| formula | space group | case | functional | remark | result | observed |
|---|---|---|---|---|---|---|
| ordered Ge1.5Si1.5N4 | P-6 | +0.5% strain applied along the [0001] axis | AM05 | - | calculated direct band gap 3.201 eV | - |
| ordered Cd0.25Zn0.75O | Cm | ε_biax = -2% in the (100) plane | PBE+D3 | - | average electron effective mass 0.08 mₑ | - |
| layered LiCoO2 | R-3m | at 10 GPa | DFT (PBE) | - | calculated electronic band gap 1.22 eV | - |
| GeSi2O6 | C222 | - | DFT (r2SCAN) | - | unit-cell edge length a 5.119 Å; unit cell dimension b 9.025 Å; length of lattice vector c 5.658 Å; ρ_calc 2.856 g cm⁻³; avg. NN distance r_NN 1.623 Å; shortest Ge–neighbor distance in the first coordination shell 1.727 Å | - |
| LaYTa2O8 | C2 | -2.4% equibiaxial strain in (100), other strain components zero | DFT (PBEsol) | - | calculated electronic band gap 4.00 eV | - |
| TiFeO3 | R3m | - | vdW-DF-C09 | doubtful: it includes the strain energy of another functional's geometry | heat of formation -1.90 eV per atom | TiFeO3 (ilmenite, R-3): formation enthalpy = -1231.9 kJ/mol (298.15 K) |
| CsInSeTe | Pmm2 | - | DFT (PBE) | - | ρ_calc 4.237 g cm⁻³; avg. NN distance r_NN 2.917 Å; unit-cell edge length a 4.367 Å; unit cell dimension b 4.625 Å; length of lattice vector c 8.814 Å; average distance from the In site to its 4 nearest neighbors 2.757 Å | - |
| low cristobalite (SiO2) | - | ε_biax = +3.6% in the (001) plane | HSEsol | - | calculated direct band gap 7.200 eV | unstrained SiO2 (P42/mnm): optical gap = 8.75 eV (single crystal, 290 K, optical absorption threshold) |
| Pb3SnRu2O9 | P4/mmm | +2% equibiaxial strain in (100), other strain components zero | DFT (PBEsol) | - | calculated electronic band gap 0.00 eV | - |
| BaSeO4 | F-43m | - | DFT (PBE) | - | heat of formation -1.50 eV per atom | BaSeO4 (Pnma): formation enthalpy = -1150 kJ/mol |
| Al6Sb5Bi | P-4m2 | - | DFT (PBE) | - | ρ_calc 4.425 g cm⁻³; avg. NN distance r_NN 2.705 Å; unit-cell edge length a 4.429 Å; length of lattice vector c 18.74 Å; average distance from the Al site to its 4 nearest neighbors 2.710 Å | - |
| Pb3ZrTi2O9 | P4/mmm | - | DFT (PBE) | - | heat of formation -2.29 eV per atom | - |